DFT results

- monoclinic Ta₂Te₃ (C2/m): r2SCAN+rVV10 (remark: without LO-TO splitting) top zone-centre optical mode 219 cm⁻¹
- ordered inverse spinel magnesium indium oxide (P4₁22): r²SCAN (remark: without LO-TO splitting) top zone-centre optical mode 667 cm⁻¹
- monoclinic V₅Se₄ (C2/m): r²SCAN (remark: without LO-TO splitting) top zone-centre optical mode 311 cm⁻¹
- cubic BaRu₄Sb₁₂ (Im-3): r²SCAN (remark: without LO-TO splitting) top zone-centre optical mode 218 cm⁻¹
- hexagonal Zn₂Mn₃O₈ (P6₃mc): r2SCAN+U (remark: without LO-TO splitting) top zone-centre optical mode 727 cm⁻¹
- langasite-type BTGS: r²SCAN (remark: without LO-TO splitting) top zone-centre optical mode 998 cm⁻¹
- Cd(BH4)2 (P42nm): r²SCAN (remark: has imaginary modes; without LO-TO splitting) top zone-centre optical mode 2557 cm⁻¹
- A-site-ordered perovskite calcium copper titanate: r²SCAN (remark: without LO-TO splitting) top zone-centre optical mode 731 cm⁻¹; vs measured: highest zone-centre phonon 761 cm⁻¹ (powder, Raman scattering at room temperature)
- trigonal DyCrTeO₆ (P-31c): r2SCAN+U (remark: without LO-TO splitting) top zone-centre optical mode 745 cm⁻¹
- spinel Y2MgS4 (Fd-3m): r²SCAN (remark: without LO-TO splitting) top zone-centre optical mode 333 cm⁻¹
- trigonal HfSeS (P3m1): r2SCAN+rVV10 (remark: without LO-TO splitting) top zone-centre optical mode 306 cm⁻¹
- orthorhombic Nb₁₄S₅ (Pnma): r²SCAN (remark: without LO-TO splitting) top zone-centre optical mode 392 cm⁻¹
- triclinic In₂CrF₆ (P-1): r2SCAN+U (remark: without LO-TO splitting) top zone-centre optical mode 521 cm⁻¹
- L10 CoNi (P4/mmm): r²SCAN (remark: without LO-TO splitting) top zone-centre optical mode 276 cm⁻¹
- triclinic Ca₂NbVO₆ (P-1): r2SCAN+U (remark: without LO-TO splitting) top zone-centre optical mode 801 cm⁻¹
- SrV2O2F8 (C2/m): r2SCAN+rVV10 (remark: has imaginary modes; without LO-TO splitting) top zone-centre optical mode 1116 cm⁻¹
- BaAl2Si3O4N4 (Cmc21): r²SCAN (remark: has imaginary modes; without LO-TO splitting) top zone-centre optical mode 1074 cm⁻¹
- monoclinic magnesium hydrogen selenite (Mg(HSeO₃)₂) (P2₁/c): r²SCAN (remark: without LO-TO splitting) top zone-centre optical mode 2948 cm⁻¹
- hexagonal Pb₃Cd₃(BO₃)₄ (P6₃/m): r²SCAN (remark: without LO-TO splitting) top zone-centre optical mode 1341 cm⁻¹
- orthorhombic HoMoB₄ (Pbam): r²SCAN (remark: without LO-TO splitting) top zone-centre optical mode 886 cm⁻¹
- rhombohedral Zn₃GaAlSe₆ (R3): r²SCAN (remark: without LO-TO splitting) top zone-centre optical mode 347 cm⁻¹
- monoclinic Cs₂HPO₄·2H₂O (P2₁/c): r²SCAN (remark: without LO-TO splitting) top zone-centre optical mode 3451 cm⁻¹
- orthorhombic lead(II) oxide (PbO) (Pmn2₁): r2SCAN+rVV10 (remark: without LO-TO splitting) top zone-centre optical mode 441 cm⁻¹
- triclinic K₂Ca₄USi₄O₁₆ (P-1): r²SCAN (remark: without LO-TO splitting) top zone-centre optical mode 1059 cm⁻¹